First-principles data

Formula, Symmetry, System, measured, Method, Remark, Result
GeIr4Si, P4/mmm, constrained to the Ni4GeSi lattice, -, DFT-LDA, -, N(E) within ~0.2 eV of EF 0.607 states/eV per atom
Sb2SrTl2, R-3m, -, -, DFT-LDA, -, N(E) within ~0.2 eV of EF 0.165 states/eV per atom
zinc-blende GaN, F-43m, -0.8% (001) biaxial strain, unstrained GaN (P63mc): volume = 11.52 Å³/atom (diffraction), WC, -, volume 11.7 Å³/atom
Br4Si, I-42m, pressure: 4 GPa, -, rVV10, -, lowest Γ-point phonon frequency excluding acoustic modes (imaginary reported as negative) 74.56 cm⁻¹
Cd2KMg2P3, R-3m, -, -, DFT-LDA, -, volume 22.4 Å³/atom
Sn3Pb3S2Se4, C2, -, -, GGA-PBEsol, -, formation enthalpy -0.50 eV/atom
KBrF2, P63/mmc, -, -, PBE0-1/3+SOC, without LO-TO splitting, highest Γ-point phonon frequency 526 cm⁻¹
Ba2IrAgC, P4/mmm, -, -, GGA-PBEsol, -, "c33 312.8 GPa; c44 10.44 GPa; intraband plasma frequency ωp (isotropic average) 4.012 eV; bare in-plane plasma frequency ωp,ab 2.590 eV; intraband plasma frequency ωp (E ∥ c) 5.905 eV; ρ0λ averaged over transport directions 18.24 10⁻¹⁶ Ω m²"
Bi2Cs2O5, P1, "uniaxial ε_[100] = -2.25%, ε⊥ = 0", -, GGA-PBEsol, -, mean NN distance 2.257 Å; minimum first-shell coordination distance d_min of Cs 2.827 Å
HgBr3, C2, -, -, GGA-PBEsol, without LO-TO splitting, highest Γ-point phonon frequency 191 cm⁻¹
AlN3Sc2, P-3m1, -1% (0001) biaxial strain, -, HSEsol, -, computed electronic band gap 1.32 eV
Be2Zn2TeSe3, Pm, -, -, r²SCAN, -, formation enthalpy -0.74 eV/atom